DFT results

α-PbO2-type germanium(IV) oxide (Pbcn, #60), nickel-on-germanium substitution, 1 in 8 | PBEsol | calculated largest E_g near the Fermi energy: 0.938 eV | calculated highest occupied to lowest unoccupied eigenvalue gap: 0.779 eV [lab value: undoped GeO2 (rutile, P42/mnm): optical gap = 5.35 eV (direct-allowed transition)]
AgCuNiSn (R-3m), neutral Sn vacancy (next to 6 Cu and 2 Ni), 32-atom cell, from the pure elements | SevenNet-l3i5 (machine-learned potential) | formation enthalpy: 0.32 eV
GaNiTlF₆ (P312, #149), neutral interstitial thallium, 27-atom cell | r2SCAN | maximum host-atom displacement: 0.338 angstrom
FeCaPN (P4/nmm, #129) | PBEsol | elastic tensor component C33: 289.6 GPa | elastic tensor component C44: 86.10 GPa | ν_H: 0.259 | polycrystalline longitudinal sound velocity: 7.578 km s⁻¹ | v_t (polycrystal): 4.321 km s⁻¹ | elastic-constant Debye temperature T_D: 605.9 K
K2PtIBr3 (Amm2) | MACE-MPA-0+D3(BJ) (machine-learned potential) | polycrystalline shear modulus in the Voigt-Reuss-Hill approximation: 7.25 GPa | VRH Young's modulus: 18.43 GPa | Γ-point frequency of the computational cell's topmost phonon branch: 226.9 1/cm | ΔH_mix relative to K₂PtBr₄ (P4/mmm) and K₂PtI₄ (P4/mmm): -3.384 meV atom⁻¹ | ν_H: 0.272 | polycrystalline longitudinal sound velocity: 2.326 km s⁻¹
perovskite VYO₃ (Pnma, #62), (100)-oriented surface, 5.6 Å film | HSE06 | largest single-site spin moment (m_max): 1.548 Bohr magnetons
LiCaSn (P-6m2), (11-20) surface, 9.7 Å film | WC (remark: doubtful: it includes the strain energy of another functional's geometry) | E_surf: 0.87 J/m^2
NiMo₄Ta₅ (P4/mmm, #123) | SevenNet-0 (machine-learned potential) | elastic tensor component C44: 31.26 GPa | ν_H: 0.427 | polycrystalline longitudinal sound velocity: 4.498 km s⁻¹ | v_t (polycrystal): 1.608 km s⁻¹ | elastic-constant Debye temperature T_D: 213.6 K
SnAuLa (F4̄3m, #216), (110)-oriented surface, 4.9 Å film | HSE06 | calculated band gap: 0.62 eV
digallium pentatelluride (Ga₂Te₅) (I4/m, #87) | GW (G0W0 from r2SCAN) | calculated largest E_g near the Fermi energy: 1.728 eV | calculated highest occupied to lowest unoccupied eigenvalue gap: 1.728 eV [lab value: Ga2Te5 (I4/m): smallest direct gap = 1.36 eV (film, optical absorption corrected for scattering)]
Lu2Sc4Zn5Si (C2/m) | MACE-MPA-0 (machine-learned potential) | v_t (polycrystal): 2.421 km s⁻¹ | elastic-constant Debye temperature T_D: 299.3 K
Pb₆S₂Te₃Se (C2, #5) | PBEsol | E_f: -0.42 eV atom⁻¹
Pt₈LaCa₃ (P1, #1), neutral calcium vacancy (next to 3 Ca, 1 La and 12 Pt), 36-atom cell | vdW-DF-cx | DOS near E_F (about ±0.4 eV): 0.570 states/eV per atom
Al₄Cu₃ (R3̄m, #166), (112̄0)-oriented surface, 4.2 Å film | r2SCAN+D3(BJ) | calculated band gap: 0.00 eV
ordered In₀.₂Ga₀.₈Sb (I4̄, #82) | HSE06 | calculated band gap: 0.61 eV
Zn₂Cd₄BeMgTe₈ (Cm, #8) | PBEsol | E_f: -0.40 eV atom⁻¹